Computed values

When rock-salt lead telluride (space group Fm-3m, cubic) is calculated with vdW-DF-cx, the a-axis lattice constant is 6.465 angstrom. Experimentally, PbTe (Fm-3m) has a = 6.44 Å (300 K). When alpha-phosphorus sesquisulfide is calculated with optB88-vdW, the average volume per atom is 24.7 Å3/atom. Experimentally, it has a volume of 24.29 Å³/atom (diffraction). When Bi2WO6 (space group Pca21) is calculated with HSE06, corrected for spin-orbit coupling, the computed smallest direct gap is 3.56 eV. We ran r2SCAN0 on Nb3CuO8 (space group P2_1/c, monoclinic) and found that its enthalpy of formation is -2.62 eV atom⁻¹. We ran r2SCAN0 on nickel phosphorus trisulfide (NiPS3) (space group C2/m, monoclinic) and found that its computed smallest direct gap is 4.45 eV. As measured, it has a band gap of 1.8 eV (monoclinic layered, single crystal, spectroscopic ellipsometry). When half-Heusler niobium iron antimonide is calculated with PBE0, the elastic stiffness constant C33 is 373 GPa, the elastic stiffness constant C44 is 74.1 GPa and the elastic stiffness constant C66 is 74.1 GPa. When rock-salt rubidium iodide (using the r2SCAN-rVV10 relaxed structure) is calculated with PBEsol (remark: on the structure from r²SCAN+rVV10, of the electrons alone, at long wavelengths), the RI is 1.69 and the optical anisotropy Δn is 0.000. Experiment gives it a refractive index of 1.68 (at 580 nm). We ran HSE06 on B6O (space group R-3m) and found that its bulk modulus B is 241 GPa. When it is measured, the bulk modulus is 230 GPa (polycrystal). When Heusler Rh2MnGe (space group Fm-3m) is calculated with PBE, the μ_spin(Rh) is 0.00 Bohr magnetons and the μ_spin(Mn) is 3.55 Bohr magnetons. When praseodymium calcium oxyborate (Ca4PrO(BO3)3) (space group Cm, monoclinic) is calculated with r2SCAN (remark: of the electrons alone, at long wavelengths), the RI is 1.75 and the optical anisotropy Δn is 0.0325. When tetragonal sodium thioantimonate is calculated with r2SCANh (remark: without LO-TO splitting), the top zone-centre optical mode is 400 1/cm. When Pb2NbO8Se2Cl (space group P2_1, monoclinic) is calculated with HSE06, corrected for spin-orbit coupling, the computed band gap is 3.61 eV. Experimentally, Pb2NbO8Se2Cl (monoclinic) has a band gap of 3.67 eV.